First-principles data

- beta-quartz silica: PW91 (remark: doubtful: it includes the strain energy of another functional's geometry) E_form -2.7 eV/atom [measured: SiO2 (phase not stated): formation enthalpy -910.9 kJ/mol (298 K)]
- RbAg3O2 in P-3m1: revPBE E_form -0.4 eV/atom
- ZnGePAs in R3m, no. 160, (0001) biaxial strain, ε = -1%: PBE average DOS within approximately ±0.2 eV of the Fermi level 0.223 states/eV per atom, average Fermi velocity 4.471 10⁵ m/s, energy difference ΔE with respect to the unstrained lattice 2.116 meV atom⁻¹, average in-plane stress (σ_xx + σ_yy)/2 (tensile > 0) -1.440 GPa
- As (arsenic), 2D slab, ε_biax = +1% in plane: LDA calculated energy gap 0.0 eV
- rock-salt mercury sulfide in Fm-3m, no. 225: PBE elastic stiffness constant C44 22.92 GPa, Poisson's ratio (Hill) 0.391, longitudinal sound velocity v_l (polycrystalline) 3.139 km/s, polycrystalline transverse sound velocity 1.329 km/s, Debye temperature (elastic) 160.4 K [measured: HgS (cinnabar, P3121): longitudinal speed of sound 2.4 km/s, transverse speed of sound 1.27 km/s; HgS (phase not stated): Debye temperature 152 K (calorimetric, extrapolated to 0 K)]
- ordered Sn0.375Si0.625 in C2/c, no. 15, -3.6% strain along [100], no Poisson relaxation: PBE hole effective mass m_h* harmonically averaged over directions 0.147 m_e, energy difference ΔE with respect to the unstrained lattice 13.77 meV atom⁻¹, σ (uniaxial, tension positive) -4.890 GPa
- BeCl2 (beryllium chloride) in P-3m1, no. 164: HSE06@PBE calculated energy gap 7.2 eV
- K2TaNbO6 in P4mm, no. 99: r2SCAN atomic volume 13 Å^3/atom
- ZnSiPAs in P3m1, no. 156: PET-OMAD-S (machine-learned potential) atomic volume 20 Å^3/atom
- PbCaHf2O6 in Pmm2, no. 25: PBE calculated energy gap 3.5 eV
- WSeTe, sheet: HSE06@PBE calculated smallest direct gap 1.761 eV
- ordered ZnSe0.25Te0.75 in P3m1, no. 156: PBEsol frequency of the lowest Γ-point optical mode (negative values denote imaginary frequencies) 34.75 cm⁻¹
- Ruddlesden–Popper Ba3Sn2O7: AM05 E_form -2.3 eV/atom
- MgPb2Se2Te in Imm2, no. 44, +1.5% (010) biaxial strain, out-of-plane dimension fixed: PBEsol calculated smallest direct gap 0.745 eV
- In4AsN3 in P-43m, no. 215: r2SCAN0 (remark: doubtful: the k-mesh, or the interpolation on it, may be too coarse) calculated energy gap 0.6 eV
- MgZnO2 in R3m, -1.2% biaxial strain in the (0001) plane: PBEsol atomic volume 12 Å^3/atom
- GeBi3SbTe7 in P3m1, no. 156, (0001) biaxial strain, ε = -3%: rev-vdW-DF2 (remark: doubtful: the gap is so narrow that the bands may be inverted) electron band mass 0.16 m_e
- zinc-blende InAs in F-43m, -4.5% biaxial strain in the (001) plane: GFN1-xTB (tight binding) (remark: without LO-TO splitting) highest-frequency Γ mode without LO–TO splitting 245 cm⁻¹ [measured: unstrained InAs (F-43m): highest zone-centre phonon 214.8 cm⁻¹]
- cubic perovskite potassium magnesium fluoride in Pm-3m, no. 221, (110) biaxial strain, ε = -1%: GW (G0W0 from PBE) calculated smallest direct gap 11.46 eV
- TiVZn6 in P4/mmm: PBE lattice parameter a 3.875 Å, length of lattice vector c 7.735 Å, calculated density 7.021 g/cm³, mean NN distance 2.714 Å, shortest bond length from V to its first coordination sphere 2.706 Å, maximum distance from V to its first-shell neighbors 2.740 Å
- TlCu2TaS4 in Ama2, no. 40, +2.4% (001) biaxial strain, out-of-plane dimension fixed: PBEsol mean NN distance 2.395 Å, shortest bond length from Tl to its first coordination sphere 3.061 Å, maximum distance from Tl to its first-shell neighbors 3.061 Å
- cadmium chromium sulfide thiospinel, FM: vdW-DF-cx net spin moment 0.9 Bohr magnetons per atom [measured: CdCr2S4 (Fd-3m): saturation moment per atom 0.8286 μB (single crystal, 4.5 K, SQUID magnetometry at 1 T)]
- Hf2CN in R-3m, no. 166, (0001) biaxial strain, ε = -3%: PBEsol atomic volume 11 Å^3/atom
- RuRhCo2 in P3m1, no. 156, (0001) biaxial strain, ε = +0.75%: PET-OMat-S (machine-learned potential) energy difference ΔE with respect to the unstrained lattice 1.922 meV atom⁻¹, average in-plane stress (σ_xx + σ_yy)/2 (tensile > 0) 3.187 GPa
- TiHfCN in R-3m, no. 166, uniaxially strained by -2% along [11-20]: PBEsol lattice parameter a 3.123 Å, length of lattice vector c 30.59 Å, calculated density 9.851 g/cm³, mean NN distance 2.169 Å, shortest bond length from C to its first coordination sphere 2.166 Å, maximum distance from C to its first-shell neighbors 2.229 Å
- GaIn2AsSb2 in P3m1, no. 156: PBE (remark: without LO-TO splitting) highest-frequency Γ mode without LO–TO splitting 200 cm⁻¹
- W2GeSi3 in Cmmm, -3% uniaxial strain along [100]: PBEsol frequency of the lowest Γ-point optical mode (negative values denote imaginary frequencies) 117.2 cm⁻¹
- ordered Cd0.2Hg0.8S in R3m, no. 160: LAK (remark: doubtful: it includes the strain energy of another functional's geometry) E_form -0.2 eV/atom
- In4ClI3 in P3m1: PBEsol+D3(BJ) (remark: doubtful: it includes the strain energy of another functional's geometry) E_form -0.6 eV/atom
- VTe2 (vanadium ditelluride), 2D slab, fixed MoTe2 cell: PBEsol mean NN distance 2.672 Å, vertical distance between the top and bottom atoms 3.520 Å, average V-site bond length (6 nearest neighbors) 2.672 Å
- Ti3SeS2 in Cm, -0.8% uniaxial strain along [100]: PBEsol atomic volume 15 Å^3/atom
- ordered Zr0.5Ti0.5Se2 in P2/m, no. 10, (100) biaxial strain, ε = -1%: LDA average DOS within approximately ±0.2 eV of the Fermi level 0.235 states/eV per atom, energy difference ΔE with respect to the unstrained lattice 2.020 meV atom⁻¹, average in-plane stress (σ_xx + σ_yy)/2 (tensile > 0) -1.478 GPa